At the WC level, L21 LuCu2In (applied [110]–[001] shear of +2.25%) shows a density of states within about 0.2 eV of the Fermi energy of 0.328 states/eV per atom and a mean carrier speed at the Fermi energy of 7.149 10⁵ m/s.
At the MS2 level, PbGe (F-43m) shows a density of states within about 0.2 eV of the Fermi energy of 0.153 states/eV per atom and a mean carrier speed at the Fermi energy of 8.165 10⁵ m/s.
At the GGA-PBEsol level, TiWGe (P-62m) (under 3 GPa pressure) shows a density of states within about 0.2 eV of the Fermi energy of 0.877 states/eV per atom.
At the GGA-PBE level, CaMnBi2 (P4/nmm) (remark: not the ground state) shows a density of states within about 0.2 eV of the Fermi energy of 0.580 states/eV per atom, a spin polarization ratio near the Fermi energy of -10.33 % and a highest spin magnetic moment among all atomic sites of 3.987 μ_B. In experiments on CaMnBi2 (P4/nmm), the ordered moment is 3.73 μB (for Mn, at 10 K, by neutron diffraction, on a powder).
According to revTPSS, RuCoNi (Cm) has a density of states within about 0.2 eV of the Fermi energy of 1.222 states/eV per atom, a spin polarization ratio near the Fermi energy of -14.66 % and a highest spin magnetic moment among all atomic sites of 1.564 μ_B.
At the GGA-PBEsol level, Be5Pd (F-43m) (+1% biaxial strain in the (110) plane) shows a density of states within about 0.2 eV of the Fermi energy of 0.150 states/eV per atom.
At the DFT-LDA level, Ti2WSi2Ge4 (C2) shows a density of states within about 0.2 eV of the Fermi energy of 0.307 states/eV per atom.
According to DFT-LDA, NbMn (R-3m) (applied [1-100]–[0001] shear of +4.5%) has a density of states within about 0.2 eV of the Fermi energy of 0.944 states/eV per atom, a mean carrier speed at the Fermi energy of 4.761 10⁵ m/s, a strain-induced change in total energy of 1.362 meV per atom and a τ of 0.693 GPa.
According to PBE+D4, NaTl (Fd-3m) has a density of states within about 0.2 eV of the Fermi energy of 0.390 states/eV per atom and a mean carrier speed at the Fermi energy of 6.890 10⁵ m/s.
At the GGA-PBE level, CeTi2Ge2Sb (P4mm) (remark: doubtful) shows a density of states within about 0.2 eV of the Fermi energy of 1.991 states/eV per atom.
According to GGA-PBEsol, ZrNiAuIn (P4mm) has a density of states within about 0.2 eV of the Fermi energy of 0.439 states/eV per atom and a mean carrier speed at the Fermi energy of 5.390 10⁵ m/s.
At the GGA-PBE level, ZrTiSi2 (Pmn21) shows a density of states within about 0.2 eV of the Fermi energy of 0.305 states/eV per atom.
At the r²SCAN level, MnFeCoGa (F-43m) shows a density of states within about 0.2 eV of the Fermi energy of 1.016 states/eV per atom, a mean carrier speed at the Fermi energy of 2.316 10⁵ m/s, a spin polarization ratio near the Fermi energy of -37.70 % and a highest spin magnetic moment among all atomic sites of 2.691 μ_B.
At the WC level, Ti3VSi4 (Pmmm) ((010) in-plane biaxial strain of -3%) shows a density of states within about 0.2 eV of the Fermi energy of 0.643 states/eV per atom.
According to r2SCAN+rVV10, Ti4HgPbC2 (P-6m2) has a density of states within about 0.2 eV of the Fermi energy of 0.351 states/eV per atom.
According to DFT-LDA, Cs2PbClF6 (Fm-3m) has a density of states within about 0.2 eV of the Fermi energy of 0.764 states/eV per atom.